DFT (r2SCAN) run on orthorhombic NbMnCo (No. 74) finished: Nb-4d N(EF) per eV per Nb atom = 1.31, Mn-3d N(EF) per eV per Mn atom = 0.51, Co-3d N(EF) per eV per Co atom = 0.82
r2SCAN+rVV10 run on monoclinic C8H6Br2O4 (No. 14) finished: elastic tensor component C44 = 18.6 GPa, elastic tensor component C55 = 9.4 GPa, elastic tensor component C66 = 5.1 GPa, elastic tensor component C15 = 4.9 GPa, elastic tensor component C25 = -2.0 GPa, elastic tensor component C35 = 0.6 GPa
r2SCAN shifted to the HSE06 gap run on orthorhombic K3Al2(PO4)3 (No. 33) finished: static index of refraction (electronic only) = 1.49, high-frequency relative permittivity = 2.23, real refractive index (589 nm) = 1.50, Δn (long-wavelength limit) = 0.005, refractive-index anisotropy at 589 nm = 0.005, Abbe value = 83
DFT (r2SCAN) run on cubic AgPt4Se8 (No. 216) finished: incompressibility = 65 GPa
DFT (r2SCAN) run on orthorhombic Y3Mg2Au4 (No. 38) finished: electric field gradient Vzz at Mg = 0.33 ×10²¹ V/m², Mg-site field-gradient asymmetry parameter = 0.61, magnitude of the Mg quadrupole coupling constant = 1.57 MHz, Mg NQR frequency ν_NQR (highest line) = 0.443 MHz
DFT (r2SCAN) run on tetragonal CaIr2AlSi (No. 129) finished: interband part of Im ε(ω) at a photon energy of 0.5 eV = 44, interband part of Im ε(ω) at a photon energy of 0.75 eV = 43, interband part of Im ε(ω) at a photon energy of 1 eV = 32, interband part of Im ε(ω) at a photon energy of 1.25 eV = 23, interband part of Im ε(ω) at a photon energy of 1.5 eV = 20, interband part of Im ε(ω) at a photon energy of 2 eV = 19
DFT (r2SCAN) run on tetragonal U2Tc3Si5 (No. 128) finished: net magnetization = 0.0 Bohr magnetons per atom
r2SCAN+rVV10 run on Ba4PbAt4 (C2/m) finished: 5p-projected electron count per Ba site in the occupied bands = 6.0, DOS-weighted average of E − E_VBM over occupied Ba 5p states = -14.46 eV, 6s-projected electron count per Pb site in the occupied bands = 1.8, DOS-weighted average of E − E_VBM over occupied Pb 6s states = -7.44 eV, 6p-projected electron count per Pb site in the occupied bands = 4.6, DOS-weighted average of E − E_VBM over occupied Pb 6p states = -0.53 eV
r2SCAN+rVV10 run on Sb2SiTe4 (R-3m) finished: conduction-band effective mass = 0.15 m_e
DFT (r2SCAN) run on cubic perovskite AgZnF3 finished: ratio of bulk modulus to shear modulus = 3.21, longitudinal sound velocity = 4.81 km s⁻¹, speed of sound (transverse waves) = 2.25 km s⁻¹, average acoustic velocity = 2.54 km s⁻¹, characteristic Debye temperature Θ = 324 K, κ_min = 0.95 W/m-K
r2SCAN+rVV10 run on tetragonal NbSiTe (No. 129) finished: Nb-4d N(EF) per eV per Nb atom = 0.99, Si-3p N(EF) per eV per Si atom = 0.064, Te-5s N(EF) per eV per Te atom = 0.012, Te-5p N(EF) per eV per Te atom = 0.15
hybrid DFT (HSE06) run on rhombohedral SbAs (No. 166) finished: calculated band gap with SOC = 0.00 eV [measured: SbAs (R3m): band gap 0 eV (metallic, no gap)]
DFT (r2SCAN) run on monoclinic La4Sn2Si (No. 12) finished: magnetic polarization J = 0.075 T, spin polarization at the Fermi level = 33 %
r2SCAN+rVV10 run on InOBr (Pmmn) finished: incompressibility = 37 GPa
DFT (r2SCAN) run on monoclinic Sc3RuGe3 (No. 12) finished: 4p-projected electron count per Ge site in the occupied bands = 3.1, mean energy of the filled germanium 4p states measured from the Fermi level = -3.09 eV
r2SCAN+U shifted to the HSE06 gap run on orthorhombic NaPbFeO4 (No. 26) finished: static index of refraction (electronic only) = 2.23, high-frequency relative permittivity = 4.96, real refractive index (589 nm) = 2.38, Δn (long-wavelength limit) = 0.055, refractive-index anisotropy at 589 nm = 0.063, photon energy hν at the 1 per micron onset of direct absorption = 2.79 eV
DFT (r2SCAN) run on tetragonal Ba3Mn2S7 (No. 139) finished: distance between the nearest manganese and sulfur atoms = 2.33 Å, distance between the nearest barium and sulfur atoms = 3.16 Å
r2SCAN+U+rVV10 shifted to the HSE06 gap run on monoclinic ordered MnBr0.5Cl1.5 (No. 12) finished: static index of refraction (electronic only) = 1.85, high-frequency relative permittivity = 3.43, real refractive index (589 nm) = 1.89, Δn (long-wavelength limit) = 0.045, refractive-index anisotropy at 589 nm = 0.050, Abbe value = 37
DFT (r2SCAN) run on FePd8 (I4/mmm) finished: interband part of Im ε(ω) at a photon energy of 3 eV = 10, interband part of Im ε(ω) at a photon energy of 5 eV = 4.9
r2SCAN+U run on monoclinic Rb2KPuCl6 (No. 14) finished: Pu spin moment magnitude (with SOC) = 4.55 μB, total spin magnetic moment with spin-orbit coupling = 4.85 μB per formula unit
DFT (r2SCAN) run on rhombohedral BaPd4CuSb2 (No. 166) finished: distance between the nearest palladium and copper atoms = 2.50 Å, distance between the nearest palladium and antimony atoms = 2.62 Å, distance between the nearest barium and palladium atoms = 3.45 Å
DFT (r2SCAN) run on Mg5Au3 (I4/mcm) finished: DOS at the Fermi level = 0.30 per eV per atom
DFT (r2SCAN) run on orthorhombic Ag3ZnAl2 (No. 59) finished: V/N = 16 Å³ per atom
DFT (r2SCAN) run on rhombohedral Li(O2)4 (No. 166) finished: wavelength of the reflectance dip = 640 nm, dip reflectivity R_dip = 3 %